First-principles data

Ca2 Cl1 P1 (space group R-3m, No. 166) was studied in r2SCAN meta-GGA, where its E_form equals -1.9 eV atom⁻¹.
rutile SnO2 (space group P42/mnm, No. 136) was studied in r2SCAN meta-GGA, where its E_form equals -1.9 eV atom⁻¹. In the lab, SnO2 (P42/mnm) shows a formation enthalpy of -581 kJ/mol, or -2.01 eV/atom (cassiterite, 298 K).
Mg2PtO4 (space group Imma) was studied in r²SCAN+rVV10, where its E_form equals -2.1 eV atom⁻¹.
Within r2SCAN meta-GGA, N1 Sc1 Ti1 (space group Pmc21, No. 26) is found to have an E_form of -1.3 eV atom⁻¹.
N6 Nb2 Pm3 (space group I4/mmm, No. 139) was studied in r2SCAN meta-GGA, where its E_form equals -1.5 eV atom⁻¹.
scheelite-type LuVO4 was studied in r2SCAN meta-GGA, where its E_form equals -3.2 eV atom⁻¹.
Within r2SCAN meta-GGA, Al3 Pt2 (space group P-3m1, No. 164) is found to have an E_form of -1.1 eV atom⁻¹. In the lab, it shows a formation enthalpy of -475 kJ/mol (quoted from the de Boer and Pretorius compilations).
Within r²SCAN+rVV10, O12 P2 Se1 Zr2 (space group Pc, No. 7) is found to have an E_form of -2.5 eV atom⁻¹.
B1 YN was studied in r2SCAN meta-GGA, where its E_form equals -2.0 eV atom⁻¹. Experimentally, it has a formation enthalpy of -71.5 kcal/mol (fcc, 298 K).
Within optB86b-vdW, MgZr2 (space group R-3m) is found to have an E_form of 0.0 eV atom⁻¹.
Al1 Co3 Mn2 (space group P-3m1, No. 164) was studied in r2SCAN meta-GGA, where its E_form equals -0.3 eV atom⁻¹.
Within r2SCAN meta-GGA, Cr5 S8 (space group C2/m, No. 12) is found to have an E_form of -1.0 eV atom⁻¹.
La2 O5 Sr2 (space group Cmce, No. 64) was studied in PBE0, where its E_form equals -3.1 eV atom⁻¹.
Li2TiV2O6 (space group C2/m) was studied in r²SCAN+U, where its E_form equals -2.7 eV atom⁻¹.
Within r²SCAN+D4, TiTe3 (space group P21/m) is found to have an E_form of -0.6 eV atom⁻¹.
Ag6Si2O7 (space group P2/c) was studied in r2SCAN meta-GGA, where its E_form equals -1.3 eV atom⁻¹.